Cs2LiVO4 (Cmc21): theory against experiment

### Volume
| source | value | notes |
|---|---|---|
| GGA-PBEsol | 18.49 Å³/atom | calculated |
| PBE+U | 19.96 Å³/atom | calculated |
| PET-OMAD-S+D3(BJ) (machine-learned potential) | 17.52 Å³/atom | calculated |
| r2SCAN+rVV10 | 18.38 Å³/atom | calculated |
| GGA-PBE | 19.81 Å³/atom | calculated |
| r²SCAN | 18.92 Å³/atom | calculated |
| the RPA on the volume (on r2SCAN's orbitals) | 18.66 Å³/atom | calculated |
| SevenNet-l3i5 (machine-learned potential) | 20 Å³/atom | calculated |
| lab | 19.02 Å³/atom | diffraction |

### Band gap
| source | value | notes |
|---|---|---|
| r2SCAN+rVV10 | 4.41 eV | calculated |
| GGA-PBEsol | 3.98 eV | calculated |
| DD-r2SCANH with spin-orbit coupling | 7.52 eV | calculated |
| PBE0 | 6.33 eV | calculated |
| PBE+U | 4.25 eV | calculated |
| HSE | 5.63 eV | calculated |
| G0W0 with spin-orbit coupling | 6.76 eV | calculated |
| GGA-PBE | 3.94 eV | calculated |
| DD-RSH-CAM with spin-orbit coupling | 8.14 eV | calculated |
| r²SCAN | 4.41 eV | calculated |
| lab | 3.7 eV | orthorhombic Cmc21, powder, UV-vis-NIR diffuse reflectance |